Calculated properties

1. monoclinic Ga3AlP4 [Cm, No. 8], -2% biaxial strain in the (010) plane: r2SCAN volume per atom 19.7 Å³ per atom
2. NiAs-type MgTe [P63/mmc]: PBEsol volume per atom 25.7 Å³ per atom [experiment: MgTe (P63mc): volume = 33.00 Å³/atom (diffraction)]
3. rhombohedral LiAuWCl6 [R3, No. 146]: rev-vdW-DF2 volume per atom 22.5 Å³ per atom
4. Ca3CdF8 [Cmmm], -1% uniaxial strain along [001]: SevenNet-l3i5 (machine-learned potential) volume per atom 13.9 Å³ per atom
5. monoclinic Sc3InN4 [C2/m, No. 12]: PET-MAD-S 1.6 (machine-learned potential) volume per atom 11.6 Å³ per atom
6. rhombohedral Al5P3As2 [R3m, No. 160]: vdW-DF-C09 volume per atom 21.8 Å³ per atom
7. monoclinic In3AlN4 [Cm, No. 8]: PBEsol volume per atom 14.1 Å³ per atom
8. TiC [P3m1]: rVV10 volume per atom 11.4 Å³ per atom [experiment: TiC (Fm-3m): volume = 10.13 Å³/atom (diffraction)]
9. monoclinic ZnIn6SiN8 [Pm, No. 6]: GFN1-xTB (tight binding) volume per atom 16.4 Å³ per atom
10. hexagonal molybdenum mononitride [P6_3/mmc, No. 194], +1% biaxial strain in the (0001) plane: PBEsol volume per atom 9.9 Å³ per atom [experiment: unstrained MoN (P63mc): volume = 10.01 Å³/atom (diffraction)]
11. tetragonal Sr2HfSnO6 [P4/mmm, No. 123]: LDA volume per atom 13.2 Å³ per atom
12. CrFeZnTl [P4mm]: PBE (remark: not the ground state) volume per atom 16.1 Å³ per atom
13. rutile iridium(IV) oxide: LDA volume per atom 10.3 Å³ per atom [experiment: volume = 10.68 Å³/atom (diffraction)]
14. monoclinic PbSnS2 [Cm, No. 8]: PBE volume per atom 26.2 Å³ per atom
15. SnGeS2 [P4mm]: r2SCAN+rVV10 volume per atom 23.4 Å³ per atom
16. tetragonal caesium silver antimony iodide [P4/mmm, No. 123]: PBE+D3(BJ) volume per atom 43.5 Å³ per atom
17. YFe2B2 [I4/mmm], -4.5% biaxial strain in the (100) plane: MACE-MPA-0 (machine-learned potential) volume per atom 11.6 Å³ per atom
18. trigonal CsVMo2O8 [P-3m1, No. 164], at 8 GPa: PW91 volume per atom 16.1 Å³ per atom [experiment: CsVMo2O8 (P-3m1) at ambient pressure: volume = 18.45 Å³/atom (diffraction)]
19. Fe2PtPd [P4/mmm]: EAM (force field) volume per atom 13.1 Å³ per atom
20. rhombohedral Pb6ZnTe7 [R-3m, No. 166]: PBEsol volume per atom 31.8 Å³ per atom
21. monoclinic HfTa2W2Cr [C2/m, No. 12]: r2SCAN volume per atom 17.1 Å³ per atom
22. tetragonal Al8Te3Se2S3 [P4mm, No. 99]: PBE volume per atom 25.9 Å³ per atom
23. monoclinic Ga3Al3NP5 [Cm, No. 8]: MACE-MPA-0+D3(BJ) (machine-learned potential) volume per atom 18.5 Å³ per atom
24. CrNiTe2 [R3m]: PBE volume per atom 26.1 Å³ per atom
25. Hf4Ni3P8 [P-4m2]: SevenNet-l3i5 (machine-learned potential) volume per atom 14.9 Å³ per atom
26. orthorhombic Pr5V2As6 [Pbam, No. 55]: PBE volume per atom 25.3 Å³ per atom
27. HfTa2C3 [P-3m1], -0.5% uniaxial strain along [1-100]: SevenNet-0 (machine-learned potential) volume per atom 11.6 Å³ per atom
28. rock-salt caesium chloride [Fm-3m, No. 225]: PET-OMat-S (machine-learned potential) volume per atom 44.4 Å³ per atom [experiment: volume = 43.24 Å³/atom (diffraction)]
29. SiSn [Fmmm], -3.6% biaxial strain in the (010) plane: GFN1-xTB (tight binding) (remark: doubtful: it relaxed to a cell whose proportions differ from the given one's by over 8%) volume per atom 26.8 Å³ per atom
30. TiMoN2 [P-6m2], at 6 GPa: PBE volume per atom 9.8 Å³ per atom
31. tetragonal ZrWO5 [I4mm, No. 107]: SevenNet-l3i5 (machine-learned potential) volume per atom 20.4 Å³ per atom
32. cubic K4MgMn3F12 [Im-3m, No. 229]: PBE+U volume per atom 14.9 Å³ per atom